Simulation summary

crystal	symmetry	case	theory	remark	result	measured
TiBi2AlO6	R3	-	PW91	-	E_f -2.10 eV atom⁻¹	-
wurtzite MgTe	P63mc	+1.6% uniaxial strain along [0001]	PBE	-	volume 34.7 Å^3/atom	unstrained MgTe (P63mc): volume 32.42 Å³/atom (diffraction)
Mn2Co3Pt	Cmmm	-	SevenNet-0 (machine-learned potential)	-	lowest Γ-point phonon frequency excluding acoustic modes (imaginary reported as negative) -50.06 1/cm	-
LiMnSeTe	Cm	-1.5% uniaxial strain along [100]	PBEsol	-	volume 24.0 Å^3/atom	-
anatase TiO2	-	-	GW (G0W0 from PBE)	-	theoretical minimum direct energy gap 3.953 eV	smallest direct gap 3.98 eV (anatase, experiment quoted from earlier work)
WGe3O8	C2	same cell size and shape as WSi3O8	PBEsol	-	theoretical minimum direct energy gap 0.969 eV	-
MnCrTi2O6	R3	-	PBEsol	-	mass per unit volume 4.887 g/cm³; average nearest-neighbor distance ⟨d_NN⟩ 1.942 Å; cell length a 5.033 Å; c lattice constant 13.88 Å; mean Cr-site bond distance (CN = 6) 1.988 Å	-
PtPd2	I4/mmm	+1% uniaxial strain along [100]	SevenNet-0 (machine-learned potential)	-	E(ε) − E(0) 0.678 meV atom⁻¹; uniaxial tensile stress (negative in compression) 1.352 GPa	-
GaAlAsSb	P3m1	-	PBE	-	bulk modulus K 52 GPa	-
MgV2O4	I41/amd	+1% biaxial strain in the (001) plane	PBEsol	doubtful: differences from other cells or methods may come from unequal k-meshes, smearings or other settings	largest single-site spin moment (m_max) 1.264 μB	unstrained MgV2O4 (I41/amd): ordered moment 0.7 μB (for V, neutron diffraction)
ordered ReS1.5Te0.5	Imm2	-	r2SCAN+rVV10	doubtful: it includes the strain energy of another functional's geometry	E_f -0.27 eV atom⁻¹	-
Pt2AgIn	P4/mmm	-	PBEsol	-	volume 16.3 Å^3/atom	-
IrCo3	R-3m	-	PBEsol	-	volume 11.6 Å^3/atom	-
Sb2IrCoO6	P4mm	-	rev-vdW-DF2	-	volume 12.0 Å^3/atom	-
Ru5Rh	Pmm2	+1% (001) biaxial strain	PET-OMat-S (machine-learned potential)	-	E(ε) − E(0) 5.126 meV atom⁻¹; ⟨σ_∥⟩ (tension positive) 5.829 GPa	-
Ca2SnPBr3	P4/mmm	+1.5% [100] uniaxial strain	r2SCAN+rVV10	-	volume 29.4 Å^3/atom	-
Ti2Sn2S5Te3	Pm	-	PBE+D3(BJ)	-	d_min(Ti–first shell) 2.364 Å; longest Ti–X distance (X = first-shell neighbor) 2.477 Å	-
Al2NP	P3m1	at 4.5 GPa	PBEsol	-	theoretical band gap E_g 0.00 eV	-
SrMg2As2	P-3m1	-	PBE+D3(BJ)	-	average electron effective mass 0.35 m0	-
K2SbNbO6	P4/mmm	-1.6% biaxial strain in the (001) plane	PET-OMAD-S (machine-learned potential)	-	volume 12.3 Å^3/atom	-
ordered CdS0.5Se0.5	-	sheet	PBEsol	doubtful	electron affinity (EA) 4.72 eV	-
spinel ZnGa2O4	Fd-3m	-	PBEsol	-	mass per unit volume 6.129 g/cm³; average nearest-neighbor distance ⟨d_NN⟩ 1.980 Å; cell length a 8.352 Å; mean Zn-site bond distance (CN = 4) 1.973 Å	density 6.1544 g/cm³, a = 8.33 Å (spinel, X-ray diffraction)
CSi7	R3	-0.8% (0001) biaxial strain	GFN1-xTB (tight binding)	-	theoretical band gap E_g 0.00 eV	-
NiSBr	-	sheet, uniaxial strain ε_xx = +6%, x ∥ shortest lattice vector	rSCAN	-	density of states within about 0.2 eV of the Fermi energy 0.646 states/eV per atom	-
AlZrCN	P4/mmm	-	r²SCAN	without LO-TO splitting	highest Γ-point phonon frequency 619 1/cm	-
Pb3C2Ge	P3m1	-	rev-vdW-DF2	-	volume 22.9 Å^3/atom	-
La4Hf3O12	R-3	-	MACE-MPA-0 (machine-learned potential)	-	lowest Γ-point phonon frequency excluding acoustic modes (imaginary reported as negative) 63.94 1/cm	-
Mg5ZnS6	R3	-	SevenNet-l3i5 (machine-learned potential)	-	E_f -1.32 eV atom⁻¹	-
Ir15Al4	P4/mmm	same cell size and shape as Co15Al4	PBEsol	-	average nearest-neighbor distance ⟨d_NN⟩ 2.441 Å; mean radius of the first coordination shell around the iridium site 2.476 Å	-
LiCuMnF4	Imma	-	PBE+U	-	E_f -2.48 eV atom⁻¹	-
SrCeO3	P3m1	-	SCAN	doubtful: it includes the strain energy of another functional's geometry	E_f -3.45 eV atom⁻¹	SrCeO3 (Pnma): formation enthalpy -1687 kJ/mol (298.15 K, solution calorimetry in HCl + KI)
Ru3Co	Pmm2	-	LDA	-	volume 12.3 Å^3/atom	-